Calculated properties

When Na2Li2TiS2O2 in C2/m, No. 12 is calculated with r2SCAN, the volume per atom is 13.8 Å³/atom. We ran PBEsol on white tin (Sn) and found that its volume per atom is 26.9 Å³/atom. Experiment gives it a volume of 27.06 Å³/atom (298 K, diffraction). We ran HSE06+D3 on C24H16S2 in P21/c, No. 14 (at 1 GPa) and found that its volume per atom is 9.2 Å³/atom. Experimentally, C24H16S2 (P21/c) at ambient pressure has a volume of 10.14 Å³/atom (293 K, diffraction). We ran PBEsol on Hf4InC2Sb in P-6m2, No. 187 (at 2.5 GPa) and found that its volume per atom is 16.8 Å³/atom. When Pb6CdSnSe8 in P2/m, No. 10 (-1.5% uniaxial strain along [100]) is calculated with PBEsol, the volume per atom is 27.1 Å³/atom. When Cd2GeO4 in I4/mmm, No. 139 is calculated with BEEF-vdW, the volume per atom is 12.1 Å³/atom. Experimentally, Cd2GeO4 (Pnma) has a volume of 13.54 Å³/atom (diffraction). We ran HSE06 on Nb3Ru5Ni4 in Pmmm, No. 47 (-2% biaxial strain in the (100) plane) and found that its volume per atom is 13.0 Å³/atom. When ZrSi2 in Cmcm (+1% biaxial strain in the (010) plane) is calculated with PET-MAD-S 1.6 (machine-learned potential), the volume per atom is 17.0 Å³/atom. As measured, unstrained ZrSi2 (Cmcm) has a volume of 16.79 Å³/atom (diffraction). When Rb2SrCdP2 in P-4m2, No. 115 is calculated with r²SCAN+D4+SOC, the volume per atom is 31.3 Å³/atom. We ran N12 on Cs2TiI6 double perovskite and found that its volume per atom is 44.1 Å³/atom. We ran r2SCAN on IrAuCu4 in Pmmm and found that its volume per atom is 13.1 Å³/atom. When W3NbSe8 in P-6m2, No. 187 is calculated with r²SCAN+D3(BJ), the volume per atom is 20.9 Å³/atom. When Al5N3PAs in Imm2, No. 44 (+1% biaxial strain in the (010) plane) is calculated with PBEsol, the volume per atom is 14.2 Å³/atom. We ran MACE-MPA-0 (machine-learned potential) on In2Al5P5N2 in R3m, No. 160 and found that its volume per atom is 19.3 Å³/atom. When Ir2Ga2Sn in P-3m1, No. 164 is calculated with SG4, the volume per atom is 17.1 Å³/atom. When Zr8Co2N in C2/m, No. 12 (+1.2% uniaxial strain along [010]) is calculated with PBEsol, the volume per atom is 18.3 Å³/atom. We ran PET-OMat-S (machine-learned potential) on BaAg2PbSi in I4mm, No. 107 and found that its volume per atom is 25.8 Å³/atom. We ran r²SCAN+D3(BJ) on Hf2ZrNbS8 in P3m1, No. 156 and found that its volume per atom is 21.6 Å³/atom. We ran PBEsol on Mn2Pd3Ge in P-3m1, No. 164 (at 6 GPa) and found that its volume per atom is 13.9 Å³/atom. We ran EAM (force field) on fcc W and found that its volume per atom is 17.5 Å³/atom. As measured, W (Im-3m) has a volume of 15.85 Å³/atom (298 K, diffraction). When ScRh4Ga3 in R-3m, No. 166 is calculated with PBEsol, the volume per atom is 14.0 Å³/atom. When LiNbO3-type ZnTiO3 in R3c is calculated with rigid-ion Morse (force field), the volume per atom is 10.1 Å³/atom. When Rb3K2HgSb2 in R-3m is calculated with r²SCAN+SOC, the volume per atom is 41.8 Å³/atom. We ran HISS on CuMn2Se4 in C2/m, No. 12 and found that its volume per atom is 20.1 Å³/atom. We ran r²SCAN+D3(BJ) on VW3S7Te in P3m1, No. 156 and found that its volume per atom is 18.6 Å³/atom. When GaSbO4 in C2/m, No. 12 is calculated with PET-OMat-S (machine-learned potential), the volume per atom is 12.9 Å³/atom. When RuRh8 in I4/mmm, No. 139 (-1% biaxial strain in the (001) plane) is calculated with GFN1-xTB (tight binding), the volume per atom is 14.1 Å³/atom. When Ti2Te in P63/mmc, No. 194 is calculated with r2SCAN, the volume per atom is 20.2 Å³/atom. We ran PBEsol on Ba2AlTaO6 in Fm-3m and found that its volume per atom is 12.5 Å³/atom. When monoclinic benzene (C6H6) (at 0.5 GPa) is calculated with LDA, the volume per atom is 8.0 Å³/atom. Measurements on C6H6 (P21/c) at ambient pressure find a volume of 8.37 Å³/atom (120 K, diffraction). We ran r2SCAN on Ru3Ni3Ge2Si2 in Cm, No. 8 and found that its volume per atom is 13.7 Å³/atom. We ran MACE-MPA-0 (machine-learned potential) on CdHg3MgSe5 in C222 and found that its volume per atom is 30.1 Å³/atom.